compound, symmetry, system, functional, remark, calculated band gap [eV], expt.
zinc blende HgSe, -, -, DFT (LDA), -, 0.00, band gap 0.0 eV (zero-gap material)
rock salt PbTe, -, -, PBE0, -, 1.72, "band gap 0.31 eV (cubic, 298 K)"
ZnS2, Pa-3, r2SCAN-optimized structure, DD-r²SCANH with spin-orbit coupling, -, 2.68, band gap 2.7 eV
pyrochlore Y2Ti2O7, -, r2SCAN-optimized structure, PBE0, -, 5.25, -
RbTiO(PO4), Pna21, -, rVV10, -, 3.02, "optical gap 3.22 eV (along c, polarized transmission)"
orthorhombic ZnGeN2, Pna21, on the r2SCAN structure, PBEsol with ACBN0's U's, -, 3.30, band gap 3.42 eV (powder)
K3Ta2AsS11, Cc, on the r2SCAN structure, an optimally tuned hybrid with spin-orbit coupling, -, 3.32, "optical gap 2.21 eV (powder, electronic absorption spectroscopy)"
orthorhombic SiP, Cmc21, -, r²SCAN+D3, -, 1.40, band gap 1.71 eV
Ni3V2O8, Cmce, -, HSEsol, -, 3.87, "band gap 2.35 eV (Kagome staircase, commensurate antiferromagnetic state, single crystal, 1.6 K, optical absorption)"
zircon-type ErVO4, -, -, DFT-HSE06, 4f levels left out, 4.58, -
CuFeSe2, P-42m, -, B3LYP, -, 1.81, -
Gd4GaSbS9, Aea2, -, "r²SCAN+rVV10, corrected for spin-orbit coupling", -, 2.39, band gap 2.41 eV (orthorhombic)
antifluorite K2Se, -, -, r²SCANh, -, 3.07, -
Ba2V2Te2O11, P21/m, on the r2SCAN structure, DD-r²SCANH with spin-orbit coupling, -, 5.68, -
B4C, Cm, r2SCAN-optimized structure, PBE0, -, 4.51, B4C (R-3m): band gap 2.09 eV (optical measurements)
Ru2Ge3, P-4c2, on the r2SCAN structure, DD-r²SCANH with spin-orbit coupling, -, 0.63, "band gap 0.34 eV (tetragonal (high-temperature), high-temperature phase, from resistivity, resistivity vs temperature)"